Simulation summary

hybrid DFT (HSE06) predicts that GaP(100) (P4₂/mnm) (13.3 Å slab) has an electron affinity of 3.69 eV. Experimentally, GaP (F-43m) has an electron affinity of 3.4 eV ((100) face, cleaned and annealed surface, UV photoemission).

rVV10 predicts that nitrogen at the sulfur position (site 3 of 5) in ZrSn₃S₅Se₃ (P3m1) (substituted fraction x = 1/15) has a substitution energy of 1.74 eV.

DFT (r2SCAN) predicts that a neutral Sb-on-As antisite (site 4 of 5) in In3Al4As5Sb2 (Cm) (42-atom cell, from the pure elements) has a formation energy of 0.58 eV.

AK13 predicts that AgAl4InSe8 (P-42m) has a mean electronic relative permittivity of 5.196 and a long-wavelength refractive index (mean over directions) of 2.280.

optB86b-vdW gives bismuth at the vanadium position in high-pressure δ-V₂O₅ (substituted fraction x = 1/8) (remark: doubtful: it includes the strain energy of another functional's geometry) a substitution energy of 5.95 eV.

r²SCAN+SOC gives yttrium at the lanthanum position (next to 4 Pd and 8 Si) in La₂PdSi₃ (Fmmm) (substituted fraction x = 1/8) (remark: doubtful: it includes the strain energy of another functional's geometry) a substitution energy of 0.11 eV.

DFT (r2SCAN) gives Ru₄RhPt₃ (P4mm) a formation energy of 0.02 eV per atom.

DFT (PBEsol) gives Ca₂AsH(100) (P4/nmm) (8.7 Å slab) a surface energy of 0.68 J/m².

TASK predicts that magnesium at the silicon position in β-Sr₂SiO₄ (substituted fraction x = 1/4) has a net spin moment of the cell of 1.998 μB and a largest spin moment on one atom of 0.587 μB.

DFT (PBEsol) predicts that the (100) surface of RbCuO2 (C2/c) (6.4 Å film) has an electron affinity of 1.78 eV.

vdW-DF3-opt1 predicts that Pb₂GeBr₆ (P3̄1m) has a hole mass (harmonic mean over directions) of 0.855 m_e.

rev-vdW-DF2 gives YbNi₂Ge₂(100) (I4/mmm) (8.0 Å slab) (remark: doubtful) a density of states within about 0.2 eV of the Fermi level of 0.549 states/eV per atom.

r²SCAN+rVV10 gives a neutral missing cobalt atom in CoZnSnO₄ (Imma) (28-atom supercell) a net spin moment of the cell of 11 μB and a largest spin moment on one atom of 3.054 μB.

DFT (r2SCAN) gives scandium at the niobium position (site 4 of 5) in TaNbC (P3m1) (with 6.67% scandium) a density of states within about 0.4 eV of the Fermi level of 0.353 states/eV per atom.

MACE-MPA-0 (machine-learned potential) predicts that Sc₃CoGa₃Sn₂ (P6̄2m) has an elastic constant C44 of 55.32 GPa, a Poisson's ratio (Hill average) of 0.306, a longitudinal speed of sound in a polycrystal of 4.462 km/s, a transverse speed of sound in a polycrystal of 2.357 km/s and an elastic Debye temperature of 292.3 K.

DFT (PBEsol) gives a neutral Al vacancy (next to 11 Al and 1 Cu) in CuAl7 (P1) (32-atom cell, Cu-rich) a formation energy of 0.59 eV.

hybrid DFT (HSE06) gives Ir₂Co(100) (C2/m) (14.0 Å slab) a density of states within about 0.2 eV of the Fermi level of 0.562 states/eV per atom, a spin polarisation near the Fermi level of -15.38 % and a largest spin moment on one atom of 2.378 μB.

LDA (VWN) gives a sheet of ZnTe (R-3m) (3 layers) a computed band gap of 0.68 eV. Experiment gives bulk ZnTe (F-43m) a band gap of 2.3 eV (bulk).

DFT (r2SCAN) predicts that nickel at the germanium position (site 1 of 2) in Pd₂Ge (P31m) (substituted fraction x = 1/9) has a lattice constant a of 6.825 Å, a lattice constant c of 3.326 Å, a mean distance from the doped site to its 9 nearest neighbours of 2.582 Å and a change in volume per atom of -0.808 %.

DFT (PBEsol) gives PdAu₂Cu₂Zn₂ (C2/m) an elastic Debye temperature of 229.1 K.

DFT (r2SCAN) predicts that zircon-type ScVO4 (I41/amd) has a lattice constant a of 6.798 Å and a lattice constant c of 6.131 Å. In the lab, it shows a = 6.8, c = 6.153 Å (powder X-ray diffraction).

DFT-LDA gives La₆GeTe₃S₂(010) (C2/m) (19.3 Å slab) (remark: doubtful: it includes the strain energy of another functional's geometry) a surface energy of 0.93 J/m².

M08-SO gives a neutral Cd vacancy in MgCdZn2O4 (I-42m) (32-atom cell) (remark: doubtful: the cell, or its vacuum, may be too small for this result) a computed widest gap near the Fermi level of 4.520 eV and a computed gap between filled and empty levels of 4.520 eV.

DFT (PBEsol) gives a neutral missing boron atom in Y₂Pd₆B (P4/mmm) (36-atom supercell) a density of states within about 0.4 eV of the Fermi level of 0.255 states/eV per atom.